Simulation summary

C$_{10}$H$_{16}$N$_{2}$S$_{2}$ in P$\bar{1}$, under 1 GPa pressure / HSE06+D3 / theoretical density: 1.389 g/cc / mean nearest-neighbor separation: 1.144 Å / mean distance between the S site and its first-shell neighbors: 1.742 Å
PtCoFeMn in I$\bar{4}$m2 / PBEsol (remark: not the ground state) / theoretical density: 13.00 g/cc / mean nearest-neighbor separation: 2.535 Å / lattice constant a: 3.586 Å / c-axis lattice parameter: 7.250 Å / average nearest-neighbor distance at the 12-coordinate Pt site: 2.545 Å
AuCo$_{2}$Lu$_{2}$YMg$_{3}$ in Amm2 / r2SCAN / theoretical density: 7.679 g/cc / mean nearest-neighbor separation: 2.767 Å / lattice constant a: 3.967 Å / b lattice parameter: 12.51 Å / c-axis lattice parameter: 7.203 Å / average nearest-neighbor distance at the 9-coordinate Co site: 2.868 Å
SnCdCu$_{2}$Te$_{4}$ in Ama2 / r2SCAN / theoretical density: 5.963 g/cc / mean nearest-neighbor separation: 2.647 Å / lattice constant a: 8.776 Å / b lattice parameter: 8.829 Å / c-axis lattice parameter: 12.49 Å / average nearest-neighbor distance at the 4-coordinate Sn site: 2.825 Å [expt.: SnCdCu2Te4 (tetragonal, I-42m): density = 6.1318 g/cm³ (calculated from lattice parameters, X-ray diffraction)]
RuMnGe in P6$_{3}$/mmc / PBEsol / theoretical density: 9.593 g/cc / mean nearest-neighbor separation: 2.479 Å / lattice constant a: 4.235 Å / c-axis lattice parameter: 5.097 Å / average nearest-neighbor distance at the 11-coordinate Ru site: 2.634 Å
Mg$_{6}$S$_{3}$SeTe$_{2}$ in Cm / PBEsol / theoretical density: 3.027 g/cc / mean nearest-neighbor separation: 2.525 Å / lattice constant a: 15.43 Å / b lattice parameter: 4.234 Å / c-axis lattice parameter: 10.02 Å / angle β between the conventional lattice vectors a and c: 105.0 degrees
YAgPo$_{2}$ in P4/mmm / r2SCAN / theoretical density: 8.224 g/cc / mean nearest-neighbor separation: 3.136 Å
C₅H₅ClIAs in P2₁/m / r²SCAN+D3(BJ) / theoretical density: 2.317 g/cc / mean nearest-neighbor separation: 1.300 Å / lattice constant a: 7.442 Å / b lattice parameter: 6.592 Å / c-axis lattice parameter: 8.889 Å / angle β between the conventional lattice vectors a and c: 96.33 degrees
Sn$_{4}$ReNb$_{3}$W$_{4}$ in Amm2 / r2SCAN / theoretical density: 11.95 g/cc / mean nearest-neighbor separation: 2.772 Å / lattice constant a: 4.584 Å / b lattice parameter: 4.587 Å / c-axis lattice parameter: 22.15 Å / average nearest-neighbor distance at the 13-coordinate Nb site: 2.981 Å
GeO in Pmma / r²SCAN+D3(BJ) / theoretical density: 4.283 g/cc / mean nearest-neighbor separation: 1.795 Å / lattice constant a: 4.344 Å / b lattice parameter: 2.938 Å / c-axis lattice parameter: 5.385 Å / average nearest-neighbor distance at the 2-coordinate O site: 1.795 Å
Ir3RuTe8 in R-3 / r2SCAN / theoretical density: 10.35 g/cc / mean nearest-neighbor separation: 2.664 Å / lattice constant a: 9.180 Å / c-axis lattice parameter: 11.21 Å / average nearest-neighbor distance at the 3-coordinate Te site: 2.676 Å
Y5Si3 in P63/mcm / r2SCAN / theoretical density: 4.435 g/cc / mean nearest-neighbor separation: 2.945 Å / lattice constant a: 8.452 Å / c-axis lattice parameter: 6.400 Å / average nearest-neighbor distance at the 11-coordinate Si site: 3.211 Å [expt.: density = 4.514 g/cm³ (X-ray), a = 8.403, c = 6.303 Å (Mn5Si3 type)]
Zn$_{2}$IrSc$_{3}$ in I4/mmm, ordering with I4/mmm symmetry, 67% of pairs unlike / r2SCAN / theoretical density: 7.142 g/cc / mean nearest-neighbor separation: 2.831 Å / lattice constant a: 4.650 Å / c-axis lattice parameter: 19.69 Å
PdCs$_{2}$Te$_{2}$ in Immm / r2SCAN / theoretical density: 5.325 g/cc / mean nearest-neighbor separation: 3.147 Å / lattice constant a: 4.095 Å / b lattice parameter: 8.438 Å / c-axis lattice parameter: 11.32 Å / average nearest-neighbor distance at the 2-coordinate Te site: 2.677 Å
GaAlSSe$_{2}$ in P4$_{3}$ / HSE06 / theoretical density: 3.439 g/cc / mean nearest-neighbor separation: 2.295 Å / lattice constant a: 6.996 Å / c-axis lattice parameter: 11.31 Å
CuRbF$_{6}$ in R$\bar{3}$ / HSE06 / theoretical density: 3.466 g/cc / mean nearest-neighbor separation: 1.923 Å / lattice constant a: 7.635 Å / c-axis lattice parameter: 7.487 Å / average nearest-neighbor distance at the 6-coordinate Cu site: 1.763 Å
SnIn$_{2}$Cu$_{4}$ in R$\bar{3}$m / PBEsol / theoretical density: 8.467 g/cc / mean nearest-neighbor separation: 2.647 Å / lattice constant a: 3.133 Å / c-axis lattice parameter: 41.70 Å / average nearest-neighbor distance at the 6-coordinate Cu site: 2.658 Å
MoGe$_{2}$ (molybdenum digermanide) in P6$_{2}$22 / r2SCAN / theoretical density: 8.875 g/cc / mean nearest-neighbor separation: 2.647 Å / lattice constant a: 4.808 Å / c-axis lattice parameter: 6.764 Å / average nearest-neighbor distance at the 10-coordinate Mo site: 2.725 Å [expt.: MoGe2 (β, MoSi2 type, I4/mmm): density = 8.91 g/cm³ (calculated from X-ray cell)]
Al$_{2}$Ti in Cmcm / r2SCAN / theoretical density: 3.531 g/cc / mean nearest-neighbor separation: 2.732 Å / lattice constant a: 3.950 Å / b lattice parameter: 12.86 Å / c-axis lattice parameter: 3.773 Å / mean distance between the Al site and its first-shell neighbors: 2.817 Å [expt.: Al2Ti (I41/amd): density = 3.512 g/cm³ (X-ray density)]
IrCo$_{2}$TiSi$_{5}$ in P3m1 / r2SCAN / theoretical density: 6.585 g/cc / mean nearest-neighbor separation: 2.331 Å / lattice constant a: 3.867 Å / c-axis lattice parameter: 9.705 Å / average nearest-neighbor distance at the 8-coordinate Ir site: 2.474 Å
Ni$_{9}$CoFeMn in P4mm / PBEsol / theoretical density: 9.089 g/cc / mean nearest-neighbor separation: 2.450 Å / lattice constant a: 3.487 Å / c-axis lattice parameter: 10.49 Å / average nearest-neighbor distance at the 12-coordinate Co site: 2.453 Å
GaNi$_{4}$Y$_{4}$ in C2/m / r2SCAN / theoretical density: 6.349 g/cc / mean nearest-neighbor separation: 2.633 Å / lattice constant a: 9.911 Å / b lattice parameter: 4.055 Å / c-axis lattice parameter: 9.065 Å / angle β between the conventional lattice vectors a and c: 108.6 degrees
CdPo in F-43m / r2SCAN / theoretical density: 6.935 g/cc / mean nearest-neighbor separation: 2.924 Å / lattice constant a: 6.752 Å / average nearest-neighbor distance at the 4-coordinate Cd site: 2.924 Å [expt.: density = 7.2 g/cm³ (sphalerite), a = 6.665 Å (sphalerite, 298 K)]
AlGa$_{2}$InSb$_{4}$ in Ama2 / r2SCAN / theoretical density: 5.215 g/cc / mean nearest-neighbor separation: 2.680 Å / lattice constant a: 8.846 Å / b lattice parameter: 8.852 Å / c-axis lattice parameter: 12.50 Å
K2AuLiTe2 in C2/m / PBEsol / theoretical density: 4.114 g/cc / mean nearest-neighbor separation: 2.904 Å / lattice constant a: 16.43 Å / b lattice parameter: 5.071 Å / c-axis lattice parameter: 5.219 Å / angle β between the conventional lattice vectors a and c: 93.80 degrees
Co7Pt in P-6m2 / r2SCAN / theoretical density: 11.10 g/cc / mean nearest-neighbor separation: 2.479 Å / lattice constant a: 5.081 Å / c-axis lattice parameter: 4.067 Å / average nearest-neighbor distance at the 12-coordinate Pt site: 2.541 Å
NbW2Re4 in I4mm / r2SCAN / theoretical density: 18.37 g/cc / mean nearest-neighbor separation: 2.698 Å / lattice constant a: 3.141 Å / c-axis lattice parameter: 22.09 Å / average nearest-neighbor distance at the 8-coordinate Re site: 2.720 Å
CdPbSTe in R3m / r2SCAN / theoretical density: 5.705 g/cc / mean nearest-neighbor separation: 2.777 Å / lattice constant a: 4.417 Å / c-axis lattice parameter: 49.53 Å / average nearest-neighbor distance at the 4-coordinate Pb site: 3.009 Å
Al$_{8}$Ga$_{4}$PtCuY$_{2}$ in I4/mmm / r2SCAN / theoretical density: 5.421 g/cc / mean nearest-neighbor separation: 2.552 Å / lattice constant a: 5.886 Å / c-axis lattice parameter: 16.46 Å / average nearest-neighbor distance at the 8-coordinate Cu site: 2.484 Å
niobium tin carbide MAX phase / PBEsol / theoretical density: 8.461 g/cc / mean nearest-neighbor separation: 2.379 Å / lattice constant a: 3.231 Å / c-axis lattice parameter: 13.75 Å / average nearest-neighbor distance at the 12-coordinate Sn site: 3.096 Å [expt.: density = 8.4 g/cm³ (theoretical density from lattice parameters), a = 3.227, c = 13.874 Å (synchrotron powder X-ray diffraction)]
In$_{3}$S$_{4}$ in Fd$\bar{3}$m, +1% [001] uniaxial strain / r2SCAN / theoretical density: 4.643 g/cc / mean nearest-neighbor separation: 2.589 Å / minimum first-shell coordination distance d$_{min}$ of In: 2.556 Å / distance from In to its farthest first-shell neighbor: 2.685 Å / strain averaged over the two transverse directions: -0.413 %
PbNiK$_{2}$O$_{4}$ in P2/m, AFM stacking of FM (100) layers / r2SCAN / theoretical density: 6.070 g/cc / mean nearest-neighbor separation: 2.264 Å